* SC16 AlAs: DFT (LDA) bulk modulus 75 GPa [measured: AlAs (F-43m): bulk modulus = 74 GPa (X-ray diffraction in a diamond anvil cell)]
* LaPdSn (F-43m): DFT (LDA) bulk modulus 85 GPa
* CaC2-type BaO₂: DFT-PBE bulk modulus 67 GPa [measured: bulk modulus = 105 GPa]
* MnV₂RuO₆ (R3, rhombohedral): PET-OMat-S (machine-learned potential) bulk modulus 164 GPa
* MnCo2Ni (P4mm): PET-OMat-S (machine-learned potential) bulk modulus 108 GPa
* Hg₃S₂Se (R3, rhombohedral): PET-MAD-S 1.6+D3(BJ) (machine-learned potential) bulk modulus 53 GPa
* In₂Al₂As₃Bi (R3m, rhombohedral): SevenNet-0 (machine-learned potential) bulk modulus 47 GPa
* WNb (Cmmm, orthorhombic): DFT-PBE bulk modulus 235 GPa
* HfMoN2 (P-6m2): DFT-PBE bulk modulus 289 GPa
* NiFe₇B₄ (Cmm2, orthorhombic): PET-OMat-S (machine-learned potential) bulk modulus 231 GPa
* Co₂GaSn (P4/mmm, tetragonal): SevenNet-l3i5 (machine-learned potential) (remark: doubtful: it relaxed to a cell whose proportions differ from the given one's by over 8%) bulk modulus 135 GPa
* SrC2N2O2 (C2/c): SevenNet-l3i5 (machine-learned potential) bulk modulus 31 GPa
* bcc Li: DFT-PBEsol bulk modulus 14 GPa [measured: bulk modulus = 11.6 GPa (bcc, 298 K)]
* ordered AlAs₀.₇₅Sb₀.₂₅ (Cm, monoclinic): SevenNet-0+D3(BJ) (machine-learned potential) bulk modulus 67 GPa
* CdTe: DFT-PBE bulk modulus 35 GPa [measured: bulk modulus = 42 GPa (cubic ZnS type, mean cation polyhedral modulus, equals crystal's by symmetry)]
* AlBNP (P3m1): PET-OMat-S (machine-learned potential) bulk modulus 155 GPa
* ordered Mg₀.₇₅Zn₀.₂₅O (Pm3̄m, cubic): optB88-vdW bulk modulus 152 GPa
* ordered Cd₀.₈₇₅Mg₀.₁₂₅Se (P3m1, trigonal): PET-OMat-S (machine-learned potential) bulk modulus 45 GPa
* zinc-blende SiGe (F-43m): RPBE bulk modulus 70 GPa
* ordered Ga₀.₂In₀.₈N (R3m, rhombohedral): PET-OMat-S (machine-learned potential) bulk modulus 124 GPa
* W₂RuFe₃ (Ama2, orthorhombic): MACE-MPA-0 (machine-learned potential) bulk modulus 280 GPa
* BN (P6̄m2, hexagonal): rev-vdW-DF2 bulk modulus 138 GPa [measured: BN (cubic, F-43m): bulk modulus = 387 GPa]
* VPtSi (F-43m): DFT-PBEsol bulk modulus 188 GPa
* ordered Sc₀.₇₅Al₀.₂₅N (Pm, monoclinic), on the lattice of In3AlN4: DFT-PBEsol bulk modulus 118 GPa